DFT results

- Cd2HgS2Se in P3m1: PBE+D3(BJ) bulk modulus 53 GPa
- BaSnZr2O6 (barium tin zirconium oxide) in Pmm2, no. 25: MACE-MPA-0 (machine-learned potential) bulk modulus 132 GPa
- HfC (hafnium carbide) in P63/mmc, no. 194, starting from the wurtzite structure: DFT (PBEsol) bulk modulus 199 GPa; vs measured: HfC (Fm-3m): bulk modulus = 241 GPa (298 K)
- Ta4GeAlC2 in P-6m2, no. 187: SevenNet-l3i5 (machine-learned potential) bulk modulus 179 GPa
- Co4Mn3Al in Im-3m: DFT (PBEsol) bulk modulus 222 GPa
- BaPbSn2O6 (barium lead tin oxide) in P4/mmm, no. 123: SevenNet-l3i5 (machine-learned potential) bulk modulus 140 GPa
- MgCuAl4O8 (magnesium copper aluminum oxide) in F-43m, no. 216: SevenNet-l3i5 (machine-learned potential) bulk modulus 194 GPa
- BaTiO3 in Pm-3m, on the lattice of SrTiO3: BLYP bulk modulus 209 GPa; vs measured: unstrained BaTiO3 (cubic perovskite, Pm-3m): bulk modulus = 200 GPa
- ordered Hf0.5Zr0.5SnO4 in Pm, no. 6: PET-OMat-S (machine-learned potential) bulk modulus 35 GPa
- NiCuZn2 intermetallic in Pmmm, no. 47: DFT (PBE) bulk modulus 129 GPa
- Ba2AlTaO6 (barium aluminum tantalum oxide) in Fm-3m, no. 225, relaxed from Fm-3m: DFT (PBEsol) bulk modulus 176 GPa
- ordered AlP0.75As0.25 in R3m, no. 160: PBE+D3(BJ) bulk modulus 84 GPa
- Ti in Fm-3m, no. 225: spline MEAM (force field) bulk modulus 99 GPa; vs measured: Ti (P63/mmc): bulk modulus = 105.1 GPa (300 K)
- ordered CuAl0.5Ga0.5O2 in P-31m, no. 162: MACE-MPA-0 (machine-learned potential) bulk modulus 148 GPa
- Li6AsPO8 in P23: SevenNet-l3i5 (machine-learned potential) bulk modulus 63 GPa
- PtCoNi6 intermetallic in P4/mmm, no. 123: MACE-MPA-0 (machine-learned potential) bulk modulus 222 GPa
- Ti3Si5C8 in P-4, no. 81: PET-OMAD-S (machine-learned potential) bulk modulus 190 GPa
- HfNbC2 (hafnium niobium carbide) in P4/mmm, no. 123: DFT (r2SCAN) bulk modulus 282 GPa
- ordered Co2Ge0.5Sn0.5 in P-6m2, no. 187: MACE-MPA-0 (machine-learned potential) bulk modulus 182 GPa
- Al3InN4 in Pm-3m: DFT-LDA bulk modulus 248 GPa
- HgSnS3 in R-3: PET-OMat-S+D3(BJ) (machine-learned potential) bulk modulus 46 GPa
- Nb2Cu in P4/mmm, on the lattice of Ga2Cu: DFT (PBEsol) bulk modulus 223 GPa
- LiGaS2 in P3m1: DFT (PBEsol) bulk modulus 43 GPa
- S2SiO6 in P21/c: SevenNet-l3i5 (machine-learned potential) bulk modulus 38 GPa
- diamond-cubic Ge in Fd-3m: DFT (PBE) bulk modulus 60 GPa; vs measured: bulk modulus = 75.8 GPa (diamond cubic)
- CdSe (cadmium selenide) in P63/mmc, no. 194: DFT (PBE) bulk modulus 47 GPa; vs measured: CdSe (wurtzite, P63mc): bulk modulus = 53 GPa
- InAlSb2 in R3m, on the lattice of GaAlSb2: PET-OMAD-S (machine-learned potential) bulk modulus 68 GPa
- Os2GaP in P21: MACE-MPA-0 (machine-learned potential) bulk modulus 184 GPa
- ordered Cs1.5K0.5AgSb in Pm, no. 6: PET-OMat-S (machine-learned potential) bulk modulus 13 GPa
- Ta2NbC3 (tantalum niobium carbide) in P-62m, no. 189: PET-OMat-S (machine-learned potential) bulk modulus 262 GPa
- Lu3In2N5 (lutetium indium nitride) in C2/m, no. 12: SevenNet-l3i5 (machine-learned potential) bulk modulus 174 GPa
- GaAl3Se6 in R-3: SevenNet-l3i5 (machine-learned potential) bulk modulus 51 GPa